DFT results

TiCoNiSi3 in R3m, V substituting for Ti, under -1% of biaxial strain in the (0001) plane (on the ordered crystal's own axes), 1 in 4 / GGA-PBE / substitution energy: 0.3 eV
AlBN<sub>2</sub> in #156, iron atom occupying an aluminum lattice site (FeAl), -1.6% (0001) epitaxial strain, dopant fraction 1/9 / GGA-PBE / calculated widest gap near the Fermi level: 1.635 eV / calculated gap between filled and empty levels: 0.651 eV
cristobalite-type BPO4 in I-4, As substituting for P, 1 in 5 / r²SCAN / lattice constant a: 4.383 Å / lattice constant c: 6.698 Å / mean distance from the doped site to its 4 nearest neighbours: 1.688 Å / change in volume per atom: 1.885 %
Sn<sub>2</sub>Si<sub>6</sub>Ge<sub>3</sub>C<sub>5</sub> in #44 / GGA-PBE / density: 4.548 g/cm³ / mean distance to the nearest neighbour: 2.067 Å / lattice constant a: 6.679 Å / lattice constant b: 7.269 Å / lattice constant c: 10.29 Å / mean distance from Ge to its 4 nearest neighbours: 2.393 Å
intermetallic TiTaRu<sub>2</sub> in #123, (110) facet, film 6.6 angstroms in thickness / DFT-LDA (remark: doubtful: it includes the strain energy of another functional's geometry) / surface energy: 2.9 J/m2
ZrTiSi2 in Pmn21, (100) surface, 3.7 Å film / GGA-PBEsol / mean distance to the nearest neighbour: 2.504 Å / distance between the film's outermost nuclei: 2.091 Å / shortest distance between two atoms: 2.392 Å
HfGeTe<sub>4</sub> in #36, (110) facet, film 7.7 angstroms in thickness / DFT-LDA / ionization potential: 5.0 eV
InAl<sub>3</sub>N<sub>4</sub> (indium aluminum nitride) in #8, (010) facet, film 6.4 angstroms in thickness / DFT-LDA / ionization potential: 5.9 eV
Ti<sub>2</sub>WMoS<sub>8</sub> (titanium tungsten molybdenum sulfide) in #156 / DFT-LDA (remark: doubtful) / density of states within about 0.4 eV of the Fermi level: 0.221 states/eV per atom
Ge<sub>2</sub>SeTe in #11, 2D sheet, 2L / HSE06@PBE (remark: doubtful: the cells may differ in a second way, such as a distortion that only some of them made, so their differences needn't come from the stated change) / calculated band gap: 0.7 eV
Mg<sub>2</sub>CdZn<sub>3</sub>O<sub>6</sub> (magnesium cadmium zinc oxide) in #6 / PBE+D3(BJ) (remark: doubtful: it includes the strain energy of another functional's geometry) / energy of mixing from MgZnO2 and CdZnO2 in the Pm structure: 23.85 meV/atom
rock-salt YAs in Fm-3m, (001) surface, 11.5 Å film / WC / density of states within about 0.2 eV of the Fermi level: 0.087 states/eV per atom
intermetallic SrAl<sub>4</sub> in #139 / SCAN / density of states within about 0.4 eV of the Fermi level: 0.251 states/eV per atom
MgZnSn<sub>2</sub>O<sub>6</sub> (magnesium zinc tin oxide) in #146, neutral missing tin atom (VSn) (site 2 of 2), 40-site supercell / GGA-PBE / mean outward shift of the defect site's first shell of neighbours: 0.237 Å / largest shift of a host atom: 0.327 Å
CoNi2Al3 in P-3m1, Sn substituting for Al (next to 2 Co and 6 Ni), 1 in 18 / r2SCAN+rVV10 / density of states within about 0.4 eV of the Fermi level: 0.563 states/eV per atom
m-hafnium(IV) oxide, (010) facet, film 7.7 angstroms in thickness / HSE06@PBE / calculated smallest direct gap: 3.406 eV [experiment: bulk HfO2 (monoclinic, P21/c): smallest direct gap 5.61 eV (powder, 300 K, diffuse reflectance)]
zinc-blende AlAs in F-43m, P substituting for As, 1 in 16 / PBE+D3(BJ) / calculated widest gap near the Fermi level: 1.465 eV / calculated gap between filled and empty levels: 1.465 eV [experiment: undoped AlAs (F-43m): band gap 2.16 eV]
intermetallic Ti<sub>3</sub>Nb<sub>3</sub>Bi<sub>2</sub> in #155, (10-10) facet, film 6.5 angstroms in thickness / GGA-PBEsol / mean distance to the nearest neighbour: 2.723 Å / distance between the film's outermost nuclei: 5.031 Å / shortest distance between two atoms: 2.600 Å
HFeSe<sub>2</sub> in #62 / GGA-PBEsol / lattice constant a: 11.93 Å / lattice constant b: 3.520 Å / lattice constant c: 5.427 Å / density: 6.262 g/cm³ / mean distance to the nearest neighbour: 1.869 Å / shortest distance between two atoms: 1.618 Å
Ge<sub>2</sub>COS in #9 / GGA-PBE / lattice constant a: 9.795 Å / lattice constant b: 6.495 Å / lattice constant c: 5.751 Å / density: 3.730 g/cm³ / mean distance to the nearest neighbour: 1.929 Å / β of the conventional cell: 92.05 °
Na4CuPdF8 in P-1 / GGA-PBEsol / bulk modulus: 40 GPa
orthorhombic strontium dihydride, (001) facet, film 7.2 angstroms in thickness / rSCAN / calculated smallest direct gap: 3.513 eV
intermetallic TiMo in #65, (100) facet, film 9.5 angstroms in thickness / GGA-PBE / surface energy: 2.4 J/m2
orthorhombic nickel monogermanide in #62 / GGA-PBE / density of states within about 0.4 eV of the Fermi level: 0.335 states/eV per atom
Al<sub>3</sub>NPAs in #44, (010) facet, film 7.4 angstroms in thickness / HSE06@PBE / calculated band gap: 1.5 eV
nickel monosilicide in #59, neutral missing silicon atom (VSi), supercell size: 32 atoms, chemical potential limit: Ni-rich / GGA-PBEsol / formation energy: 0.4 eV
ZnWO4 in P2/c, P substituting for O (2-fold site), 1 in 16 / r²SCAN / lattice constant a: 4.787 Å / lattice constant b: 6.709 Å / lattice constant c: 4.834 Å / mean distance from the doped site to its nearest neighbour: 2.252 Å / change in volume per atom: 17.91 %
InGaSeTe in #8, 2D sheet, 1 layer thick / rev-vdW-DF2 / formation energy: -0.2 eV/atom
Al<sub>2</sub>H<sub>3</sub>P<sub>3</sub>O<sub>9</sub> in #176 / GGA-PBE / calculated widest gap near the Fermi level: 6.260 eV / calculated gap between filled and empty levels: 6.260 eV
Ga<sub>5</sub>PAs<sub>4</sub> in #8, indium atom occupying a gallium lattice site (InGa) (site 3 of 5), 1/15 substitution / GGA-PBE (remark: doubtful: it includes the strain energy of another functional's geometry) / substitution energy: 0.4 eV
Ca<sub>2</sub>SeTe in #160, bromine atom occupying a selenium lattice site (BrSe), with 25% bromine / r²SCAN (remark: doubtful) / net spin moment of the cell: 0.437 μB / largest spin moment on one atom: 0.015 μB
In<sub>3</sub>PAsSb in #8 / WC (remark: doubtful: it includes the strain energy of another functional's geometry) / formation energy: -0.1 eV/atom